Simulation summary

- NbCrAlC in P6_3mc: DFT (LDA) atomic volume 12.4 Å^3/atom
- PtNi2Cu in P3m1: DFT (PBEsol) atomic volume 12.1 Å^3/atom
- In2AsP in P-4m2: PET-OMAD-S (machine-learned potential) atomic volume 26.8 Å^3/atom
- TiSnSi2Ge4 in P-42m, superlattice with 1/1 periodicity: PET-MAD-S 1.6 (machine-learned potential) atomic volume 24.2 Å^3/atom
- Ag2Cu2NiPdSn2 in Pm, superlattice with 1/1 periodicity: DFT (PBE) atomic volume 16.6 Å^3/atom
- CdHgZnS3 in P3m1: PET-OMat-S (machine-learned potential) atomic volume 24.4 Å^3/atom
- Li2MgAg in Pmmm, superlattice with 3/3 periodicity: SevenNet-0 (machine-learned potential) atomic volume 18.2 Å^3/atom
- rutile SnO2: DFT (LDA) atomic volume 11.7 Å^3/atom [experimental value: volume = 11.97 Å³/atom (diffraction)]
- YBiO2Cl2 in P4mm, superlattice with 1/1 periodicity: DFT (LDA) atomic volume 16.7 Å^3/atom
- GaAs: PET-OMAD-S (machine-learned potential) atomic volume 22.7 Å^3/atom [experimental value: volume = 22.59 Å³/atom (diffraction)]
- FePdNi2 in Pmm2: DFT (PBEsol) atomic volume 11.8 Å^3/atom
- Sc2Ag4MgAl in P4/nmm, superlattice with 2/2 periodicity: DFT (PBEsol) atomic volume 17.8 Å^3/atom
- WSeS in P-3m1, superlattice with 2/2 periodicity: PBE+D3(BJ) atomic volume 18.6 Å^3/atom
- AlN: SevenNet-0+D3(BJ) (machine-learned potential) atomic volume 10.4 Å^3/atom [experimental value: volume = 10.43 Å³/atom (diffraction)]
- SnGeSe2 in Cm: CHGNet 0.3.0 (machine-learned potential) atomic volume 26.3 Å^3/atom
- ZrSe2 in P-3m1: PBE+D3(BJ) atomic volume 24.2 Å^3/atom